DFT results

PBE run on B2 NiAl [Pm-3m], +3.6% uniaxial strain along [001] finished: calculated VBM–CBM gap = 0.00 eV; vs measured: unstrained NiAl (CsCl structure, Pm-3m): band gap 0 eV (metallic, no gap)
r2SCAN+rVV10 run on ordered CdSe0.5Te0.5 [R3m, rhombohedral] finished: frequency of the lowest Γ-point optical mode (negative values denote imaginary frequencies) = 28.34 cm^-1
LDA run on hexagonal Ti5Si3 finished: ΔE_f = -0.84 eV atom⁻¹; vs measured: formation enthalpy -577.8 kJ/mol (hexagonal)
MACE-MPA-0 (machine-learned potential) run on InScO3 [R3c, rhombohedral] finished: frequency of the lowest Γ-point optical mode (negative values denote imaginary frequencies) = 135.2 cm^-1
PBE run on SnSSe, two-dimensional structure (remark: doubtful: the gap is so narrow that the bands may be crossed or inverted) finished: calculated minimum direct energy gap = 0.712 eV
SevenNet-0 (machine-learned potential) run on SnGeSi4N8 [Pm, monoclinic], -1.5% [001] uniaxial strain finished: E_strain = 1.770 meV atom⁻¹, uniaxial stress (tension positive) = -3.052 GPa
PET-OMAD-S (machine-learned potential) run on HgGeNAs [P3m1] finished: frequency of the lowest Γ-point optical mode (negative values denote imaginary frequencies) = 48.02 cm^-1
rVV10 run on GeBi2Te4 [R-3m, rhombohedral], under 4 GPa pressure finished: (V − V_0)/V_0 = -8.255 %
r2SCAN run on K2MgCrF6 [I4/mmm], at 2.5 GPa finished: largest atomic spin magnetic moment = 3.720 μ_B
r2SCAN run on ScAlO3 [C2/c, monoclinic] finished: atomic volume = 9.4 Å³/atom; vs measured: ScAlO3 (Pnma): volume 9.30 Å³/atom (283 K, diffraction)
PET-OMAD-S (machine-learned potential) run on NbTi3C2Si2 [Pmm2, orthorhombic], biaxial ε_∥ = +0.5%, (010) plane finished: atomic volume = 13.6 Å³/atom
rev-vdW-DF2 run on ordered W0.25Mo0.75Te2 [Pmm2, orthorhombic] finished: atomic volume = 25.7 Å³/atom
PET-MAD-S 1.6 (machine-learned potential) run on MoGeSi [Cmcm, orthorhombic] finished: atomic volume = 14.1 Å³/atom
rev-vdW-DF2 run on ZnCdPbO3 [P4mm, tetragonal], under 6 GPa pressure finished: average DOS within approximately ±0.4 eV of the Fermi level = 0.091 states/eV per atom
PBEsol run on GaAlB2N4 [Amm2], +1% uniaxial strain along [100] (remark: without LO-TO splitting) finished: highest optical phonon frequency at Γ = 934 cm^-1
SevenNet-0 (machine-learned potential) run on ordered Ta0.5Nb0.5O2 [Pmmm, orthorhombic], -1.2% [010] uniaxial strain finished: atomic volume = 12.1 Å³/atom